PdSiW (Cm, no. 8); PET-OMAD-S (machine-learned potential); formation energy -0.19 eV per atom
rock-salt AsTm (Fm$\bar{3}$m, no. 225); LDA; mean Fermi velocity 1.455 10⁵ m/s; spin polarisation near the Fermi level -84.70 %; largest spin moment on one atom 1.592 μB
AgBiLi$_2$ (Fm$\bar{3}$m, no. 225), lattice parameters set to Li$_2$AgSn values; LDA; bulk modulus 85 GPa
HfO$_4$Zr (P4/mmm, no. 123); LDA; lowest optical phonon at the zone centre (negative if imaginary) -204.7 cm⁻¹; mean electronic relative permittivity 5.602; long-wavelength refractive index (mean over directions) 2.367; birefringence (extraordinary less ordinary index) 0.000
BGaO$_2$S (Ima2, no. 46), [010], [001] shear strain component = +1.2%; HSE06@PBE; theoretical smallest direct gap 3.394 eV
C$_2$N$_3$Nb$_4$Ti (R3m, no. 160); PBE; volume 10.9 Å³ per atom
B$_4$Cr$_4$FeMn (P4/m, no. 83); LDA; density of states within about 0.2 eV of the Fermi level 0.904 states/eV per atom; spin polarisation near the Fermi level -4.96 %; largest spin moment on one atom 1.303 μB
rhombohedral BiFeO$_3$, under an applied pressure of 6 GPa; PBE; largest spin moment on one atom 3.652 μB; vs experiment: BiFeO3 (rhombohedrally distorted perovskite, R3c) at ambient pressure: ordered moment 4.11 μB (single crystal, for Fe)
Sc2V2PtCu (P4/mmm); BLYP (remark: doubtful: it includes the strain energy of another functional's geometry); formation energy -0.15 eV per atom
AgNbO3 (Pm-3m); LDA (remark: doubtful: it includes the strain energy of another functional's geometry); energy relative to the Cmcm structure 49.37 meV/atom
Bi$_2$O$_2$Se (I4/mmm, no. 139), -0.8% equibiaxial strain in (001); MACE-MPA-0 (machine-learned potential); lowest optical phonon at the zone centre (negative if imaginary) 42.67 cm⁻¹
AuO$_2$ (Cmcm, no. 63); vdW-DF; theoretical band gap 0.00 eV
C (R-3m), +2% biaxial strain in the (0001) plane; rev-vdW-DF2 (remark: without LO-TO splitting); highest zone-center phonon 1464 cm⁻¹; vs experiment: unstrained C (diamond, Fd-3m): highest zone-centre phonon 1332 cm⁻¹ (single crystal, T2g, Raman)
MoO$_9$W$_2$ (Cmmm, no. 65), +3.6% equibiaxial strain in (001); HSE06@PBE; theoretical smallest direct gap 2.255 eV
beta-N$_4$Si$_3$ (P6$_3$/m, no. 176), +1.5% biaxial strain in (0001), no Poisson relaxation; HSE06@PBE; theoretical smallest direct gap 5.968 eV; vs experiment: unstrained N4Si3 (Fd-3m): band gap 4.85 eV (powder, soft X-ray emission and absorption)
chalcopyrite AgInS$_2$ (I$\bar{4}$2d, no. 122), -1% equibiaxial strain in (110); SevenNet-l3i5 (machine-learned potential); volume 25.0 Å³ per atom; vs experiment: unstrained AgInS2 (I-42d): volume 24.16 Å³/atom (diffraction)
AlBN$_2$ (P3m1, no. 156), -2.4% biaxial strain in (0001), no Poisson relaxation; GW (G0W0 from PBEsol); theoretical smallest direct gap 6.888 eV
Al$_3$LuO$_6$ (R3, no. 146); PBE; hole mass (harmonic mean over directions) 2.295 m_e
Ge$_2$HfN$_4$O$_2$Si (P1, no. 1), under uniaxial strain of -1% in the [010] direction; PBE; volume 15.1 Å³ per atom
Ba2BiTaO6 (R-3); PBE; volume 16.2 Å³ per atom
AgCu$_5$Sn$_2$ (Pmm2, no. 25); PBE; density 8.883 g/cm³; mean distance to the nearest neighbour 2.675 Å; lattice constant a 4.369 Å; lattice constant b 5.847 Å; lattice constant c 4.851 Å; mean distance from the Ag site to its 12 nearest neighbours 2.872 Å
C$_5$GeSi$_5$Sn (P3m1, no. 156); PBEsol; volume 12.6 Å³ per atom
O$_{10}$Ta$_3$V (Pm, no. 6), under an applied pressure of 6 GPa; HSE06; theoretical smallest direct gap 2.857 eV
rock-salt CNb (Fm$\bar{3}$m, no. 225); PET-OMAD-S (machine-learned potential); formation energy -0.63 eV per atom; vs experiment: formation enthalpy -138.9 kJ/mol (298 K)